First-principles data

monoclinic CdHg₆SeTeS₅ [Cm]; r2SCAN; bulk modulus: 53 GPa
tetragonal Sr₂NiAuN [P4/mmm]; r2SCAN; lattice constant a: 5.381 Å; lattice constant c: 3.582 Å
chalcopyrite AgGaSe₂, substitutional Hg on the Ag site (Hg_Ag), 1 of 10 replaced; mBEEF; theoretical widest gap near the Fermi level: 0.652 eV; theoretical gap between filled and empty levels: 0.000 eV [expt.: undoped AgGaSe2 (I-42d): band gap = 1.8 eV (powder, optical band gap)]
trigonal Ga₄Al₂N₅As [P3m1]; MN15-L; density of states within about 0.4 eV of the Fermi level: 0.089 states/eV per atom